Calculated properties

compound	symmetry	system	measured	functional	remark	theoretical band gap [eV]
Si5C3	P-43m	-	-	B3LYP	-	0.0
Cd₄Se₃Te	P3m1	+2.4% isotropic strain within the (0001) plane	-	r2SCAN+D3(BJ)	-	0.6
InN₄Y₃	Cmmm	-	-	DFT (PBEsol)	-	0.8
Se₇TeW₄	Cm	-	-	HSE06@PBE	-	1.2
Bi₂Ge₂Te₅	Cm	-	-	DFT (PBEsol)	doubtful: the gap is so narrow that the bands may be crossed or inverted	0.1
MoS₈W₃	P6̄m2	+2.4% uniaxial deformation along [0001]	Mo0.25W0.75S2 (alloy, P63/mmc): band gap 2.27 eV (1 layer, 300 K, scanning tunnelling spectroscopy)	B3LYP	-	2.0
PtIrAlAs	Pmn21	-	-	rSCAN	-	0.0
rhombohedral BiFeO₃	-	-	-	HSEsol	-	3.3
GaN₃ScY	P3m1	same cell size and shape as YScInN₃	-	PBE0	-	2.8
NiS	P6₃/mmc	same cell size and shape as CuS	unstrained NiS (hexagonal NiAs-type, low-temperature phase, P63/mmc): band gap 0.15 eV (single crystal, optical reflectivity)	DFT (PBE)	-	0.0
AsGa₂InP₂	P3m1	-	-	DFT (PBE)	-	0.8
AlB₂P₃	P3̄m1	-	-	HSEsol	-	0.0
PbSe₈Ta₂Ti	Cm	+2.4% isotropic strain within the (001) plane	-	DFT (PBE)	doubtful: so small a gap may close between the k-points	0.0
Hf₂InN₅Y₂	R3̄m	-	-	DFT-LDA	-	0.6
2H-GaP	-	-	GaP (wurtzite, P63mc): band gap 2.13 eV (nanostructure, 4 K)	LAK	-	2.1
CdSe	-	atomically thin sheet	-	DFT (PBE)	-	1.2
GaLiS₂	Pca2₁	-	GaLiS2 (Pna21): band gap 4.15 eV	HSE06@PBE	-	3.3
C₄FeZn₃	Immm	under 8 GPa	-	DFT (PBE)	-	0.0
AlSb	Pa3̄	-	AlSb (cubic, F-43m): band gap 1.62 eV (298 K)	DFT (PBEsol)	doubtful: the gap is so narrow that the bands may be crossed or inverted	0.0
beta′-AgZn	-	under uniaxial strain of +1% in the [111] direction, other dimensions fixed	unstrained AgZn (phase not stated): band gap 0 eV (metallic, no gap)	PBE+D3	-	0.0
MnCo	P4/mmm	on the lattice of MnPd	-	DFT (PBE)	-	0.0
TiSiO4	Cmmm	-	-	hybrid DFT (HSE06)	-	2.7
LaO₄Ta	Cmmm	same cell size and shape as YTaO₄	-	DFT (PBEsol)	-	2.3
MoS₅Se₃W₃	Pm	under 6 GPa	-	PBE0@PBE	-	1.7
Al₂TiW	Cmmm	-	-	DFT (PBEsol)	-	0.0
RbS₂Se₂TlYb₂	R3m	-3.6% isotropic strain within the (0001) plane	-	DFT (PBEsol)	-	0.0
Al₂O₆PbZr	I4̄2m	-	-	DFT (PBE)	-	2.0
R-Nb₂O₅	-	-2% isotropic strain within the (001) plane	unstrained Nb2O5 (amorphous): band gap 3.4 eV	HSE06@PBE	doubtful: the result may owe much to the strain of another method's geometry	4.5
LiNbSe₃	C2	-	-	DFT (r2SCAN)	-	0.0
ClLiNV	P6̄m2	-	-	DFT-LDA	-	0.0
ScTaO4	Cmmm	-	-	DFT (PBE)	-	2.7
alpha-GeSe	-	-	band gap 1.08 eV (indirect)	rVV10	-	0.8